First-principles data

Crystal	Space group	System	Theory	Result	experiment
GaAl3O6	Cm	-1% biaxial strain in the (100) plane	PBE	cell parameter a 12.21 Å; b 2.954 Å; lattice constant c 5.665 Å; calculated density 4.120 g/cc; ⟨dNN⟩ 1.805 Å; minimum first-shell coordination distance d_min of Ga 1.936 Å	-
Na2PdC2	P-3m1	-	GLLB-SC	average electron effective mass 0.31 m₀	-
SnO2	P3_121	under biaxial strain of -0.5% in the (10-10) plane	PBE0	calculated minimum direct energy gap 4.171 eV	unstrained SnO2 (rutile, P42/mnm): band gap 3.8 eV (powder, UV-vis-NIR diffuse reflectance)
PbHgSe2	R-3m	-	MACE-MPA-0 (machine-learned potential)	elastic stiffness c11 59.78 GPa; elastic stiffness c12 52.10 GPa; elastic stiffness c13 39.69 GPa; elastic stiffness c33 68.88 GPa; elastic stiffness c44 -3.45 GPa	-
ordered Sc0.5Al0.5N	P4/mmm	under biaxial strain of +2% in the (001) plane	r2SCAN0	calculated minimum direct energy gap 2.955 eV	-
Al3Ir	P6_3/mmc	-	r2SCAN	lowest zone-centre optic mode frequency (negative when imaginary) 111.8 1/cm	-
ordered Ge0.5Sn2.5N4	Pm	-	SCAN	average electron effective mass 0.14 m₀	-
Ga2BiAlO6	Cm	-	SevenNet-0 (machine-learned potential)	mean atomic volume 12.4 Å3/atom	-
BaSrTi2O6	Fm-3m	-	LDA	cell parameter a 7.818 Å; calculated density 5.791 g/cc; ⟨dNN⟩ 2.116 Å; minimum first-shell coordination distance d_min of Ti 1.955 Å; maximum distance from Ti to its first-shell neighbors 1.955 Å	-
YTaO4	Cmmm	-	r2SCAN0	calculated bandgap 5.35 eV	YTaO4 (phase not stated): optical gap 5.0 eV (luminescence excitation spectrum)
Ti2VCo3Si3	Amm2	-	PBE	magnetization M 0.13 μB per atom	-
ZrHf2S6	-	two-dimensional crystal	HSE06@PBE	calculated minimum direct energy gap 2.257 eV	-
Rb4Cu3CoF12	Amm2	-	PBE+U	largest atomic spin magnetic moment 2.760 μ_B	-
Cd2TiSnO6	R3	+2% biaxial (0001) strain at constant perpendicular cell length	PET-OMAD-S (machine-learned potential)	E_strained − E_unstrained 11.83 meV atom⁻¹; mean in-plane stress σ∥ (positive = tensile) 7.291 GPa	-
KTlAl2F8	Cmmm	-	PBEsol	mean atomic volume 13.5 Å3/atom	-
Ca2FeH6	Fm-3m	-	PBE	VRH shear modulus G 44.20 GPa; Young's modulus (Voigt–Reuss–Hill average) 106.4 GPa; elastic stiffness c11 132.3 GPa; elastic stiffness c12 23.62 GPa; elastic stiffness c44 38.49 GPa	-